Mn$_{3}$Cu$_{3}$Se$_{8}$ [R$\bar{3}$m, rhombohedral], magnetic moments in a 120° arrangement / GGA-PBEsol / net magnetization 0.00 μB/atom
Sc$_{2}$TiC$_{3}$ [P$\bar{3}$m1, trigonal] / TM / electronic density of states near the Fermi level (within about 0.2 eV) 0.529 states/eV per atom
Fe13Ge3 [Pm-3m], -1.5% uniaxial strain along [110] / PBEsol+DMFT / largest local d moment surviving at long times in the paramagnet 2.415 μ_B / largest equal-time local magnetic moment of any d shell 2.649 μ_B
LiMgSc$_{8}$Au$_{2}$Zn$_{4}$ [P2/m, monoclinic] / r²SCAN / electronic density of states near the Fermi level (within about 0.4 eV) 0.751 states/eV per atom
TaRu$_{3}$O$_{8}$ [R$\bar{3}$, rhombohedral] / GGA-PBEsol (remark: without LO-TO splitting) / ω$_{max}$(Γ) 705 cm^-1
C24H16S2 [P21/c], at 1 GPa / DFT-LDA / conduction-band effective mass 2.07 m_0
Cr$_{3}$Ge [Fm$\bar{3}$m, cubic], ε$_{biax}$ = +0.5% in the (111) plane / PBEsol+DMFT / largest local d moment surviving at long times in the paramagnet 0.643 μ_B / largest equal-time local magnetic moment of any d shell 2.116 μ_B / effective mass enhancement 1.627
WN (tungsten mononitride) [Pnma, orthorhombic] / HSE / electronic density of states near the Fermi level (within about 0.2 eV) 0.277 states/eV per atom / arithmetic mean of the Voigt and Reuss shear moduli 248.9 GPa / isotropic Young's modulus in the Voigt–Reuss–Hill (VRH) scheme 616.6 GPa / Voigt-Reuss-Hill Poisson ratio ν$_{VRH}$ 0.239 / longitudinal wave speed c$_{L}$ in a polycrystal 6.648 km/s / transverse acoustic velocity v$_{T}$ in polycrystalline form 3.894 km/s [experiment: WN (phase not stated): Young's modulus 390 GPa (single crystal)]
Hg$_{3}$S$_{2}$Te [P6$_{3}$mc, hexagonal] / Stillinger-Weber (force field) (remark: without LO-TO splitting) / ω$_{max}$(Γ) 338 cm^-1
MgBeHg$_{2}$Te$_{4}$ [P3m1, trigonal] / AM05 (remark: doubtful: the gap is so narrow that the bands may be inverted) / conduction-band effective mass 0.04 m_0
defect chalcopyrite mercury gallium selenide [I$\bar{4}$, tetragonal], +2% uniaxial strain parallel to [001] / r²SCAN / m$_{h}$* (harmonic average over directions) 0.294 m_0 / energy relative to the unstrained structure 0.970 meV/atom / σ (uniaxial, tension positive) 0.633 GPa
La2IrIn8 [P4/mmm] / SevenNet-l3i5 (machine-learned potential) / V/N 25.6 Å³ per atom [experiment: volume 24.79 Å³/atom (293 K, diffraction)]
Ir$_{2}$BiAsS$_{2}$ [P2$_{1}$, monoclinic] / DD-RSH-CAM / computed lowest direct band-gap energy E$_{dir}$ 1.815 eV
TaIr$_{3}$Ga$_{2}$ [P4/mmm, tetragonal], at 5 gigapascals / PET-MAD-S 1.6 (machine-learned potential) / C44 116.9 GPa / Voigt-Reuss-Hill Poisson ratio ν$_{VRH}$ 0.304 / longitudinal wave speed c$_{L}$ in a polycrystal 4.736 km/s / transverse acoustic velocity v$_{T}$ in polycrystalline form 2.512 km/s / Debye temperature from elastic wave velocities 344.8 K
GaAl5P4As2 [Cm] / HSE06@PBE / computed lowest direct band-gap energy E$_{dir}$ 2.300 eV
Cs$_{4}$Ag$_{2}$PAs [Amm2, orthorhombic], ε$_{biax}$ = +1.6% in the (100) plane / PET-MAD-S 1.6 (machine-learned potential) / energy relative to the unstrained structure 1.849 meV/atom / avg. in-plane stress (+ = tension) 0.493 GPa